DFT results

With r2SCAN, we obtain for AsH₂Rb [Imm2, no. 44] a CBM effective mass of 0.32 mₑ.

In experiments on unstrained BiVO4 (I41/amd), the highest zone-centre phonon is 858 cm⁻¹ (Raman). Calculations on dreyerite (bismuth vanadate) ((001) biaxial strain, ε∥ = +2.25%, ε⊥ = 0) with PBEsol (remark: without LO-TO splitting) yield an ω_max(Γ) of 835 cm⁻¹.

Calculations on BaCo₂N₂Pd₂Sr₃ [Fmmm, no. 69] with r2SCAN yield a density ρ of 6.045 g/cm³, a mean distance to the closest neighbouring atom of 2.435 Å, an a of 6.975 Å, a b of 10.80 Å, a c-axis lattice parameter of 11.07 Å and an average distance between Sr and its 2 nearest neighbours of 2.703 Å.

With PBEsol, we obtain for Al₃Ca₃CuSn₂ [P-62m, no. 189] a bulk elastic modulus of 57 GPa.

Experiment gives Br3Li6N (Fm-3m) a volume of 17.59 Å³/atom (diffraction). Calculations on Br₃Li₆N [P-3m1, no. 164] with PBEsol yield a V/N of 15.9 Å³/atom.

With SevenNet-0 (machine-learned potential), we obtain for CSnV₂ MAX phase (remark: without LO-TO splitting) an ω_max(Γ) of 525 cm⁻¹.

With PBEsol, we obtain for InLaNa₂Te₄ [P2/m, no. 10] a softest optical mode frequency at q = 0 (negative if unstable) of 26.42 cm⁻¹.

As measured, unstrained Ca3OSi (Imma) has a band gap of 0.87 eV (powder, diffuse reflectance). Calculations on Ca₃OSi [Imma, no. 74] (-1% isotropic strain within the (001) plane) with SCAN0 yield a calculated band gap Eg of 1.24 eV.

Calculations on TaW4Mo [Pm] with LDA yield an electronic DOS in a window of about ±0.4 eV centered on the Fermi energy of 0.438 states/eV per atom.

With PBEsol, we obtain for δ-AuSn [P6₃/mmc, no. 194] an electronic DOS in a window of about ±0.2 eV centered on the Fermi energy of 0.328 states/eV per atom and a mean Fermi velocity ⟨vF⟩ of 11.53 10⁵ m/s.

Calculations on CdGa₂Hf [P4/mmm, no. 123] with PBEsol yield a calculated band gap Eg of 0.00 eV.

With evGW@r2SCAN, we obtain for C₂HgN₂S₂ [P2₁/c, no. 14] a calculated band gap Eg of 5.38 eV.

With r2SCAN, we obtain for AlCuGa₂La [Imm2, no. 44] (cell parameters taken from LaPtGa₂Al) an electronic DOS in a window of about ±0.2 eV centered on the Fermi energy of 0.271 states/eV per atom, an unscreened plasma energy averaged over polarisation directions of 4.415 eV and a direction-averaged ρλ of 19.10 10⁻¹⁶ Ω m².

Calculations on Ca₂Mg₄S₃Te₃ [C2/m, no. 12] with DSH yield a calculated band gap Eg of 2.56 eV.

With MACE-MPA-0 (machine-learned potential), we obtain for DyMn₂Si₂ [I4/mmm, no. 139] a softest optical mode frequency at q = 0 (negative if unstable) of 121.1 cm⁻¹.

Calculations on Ca2IrB [R3m] with LDA (VWN) (remark: doubtful) yield a mean Fermi velocity ⟨vF⟩ of 3.541 10⁵ m/s.

Measurements on unstrained CdS (sphalerite, F-43m) find a band gap of 2.42 eV (298 K). With HSE06, we obtain for cubic cadmium sulfide [F-43m, no. 216] (-2% axial strain in the [001] direction) a calculated min. direct gap of 1.857 eV.

With HSE06, we obtain for AlIn₂P₃ [Cm, no. 8] an electronic DOS in a window of about ±0.2 eV centered on the Fermi energy of 0.242 states/eV per atom.

Calculations on Co₂Ta₃W [Fmm2, no. 42] (+1.5% isotropic strain within the (001) plane) with r2SCAN (remark: without LO-TO splitting) yield an ω_max(Γ) of 336 cm⁻¹.

With PBEsol, we obtain for B₂Ga₂NSr [I4/mmm, no. 139] (P = 5 GPa) an electronic DOS in a window of about ±0.2 eV centered on the Fermi energy of 0.199 states/eV per atom.

With r2SCAN, we obtain for ordered Ti₀.₅Zr₀.₅B₂ [P6/mmm, no. 191] a formation enthalpy of -1.07 eV/atom.

With r2SCAN, we obtain for MgScNO [P4/mmm] an a of 3.112 Å, a c-axis lattice parameter of 4.366 Å, a density ρ of 3.899 g/cm³, a mean distance to the closest neighbouring atom of 2.183 Å and an average distance between O and its 6 nearest neighbours of 2.195 Å.

Calculations on zinc thiogallate [C2/m, no. 12] with rVV10 yield a V/N of 21.0 Å³/atom.

Calculations on NiPdV [P-6m2, no. 187] with PET-OMat-S (machine-learned potential) yield a softest optical mode frequency at q = 0 (negative if unstable) of -59.70 cm⁻¹.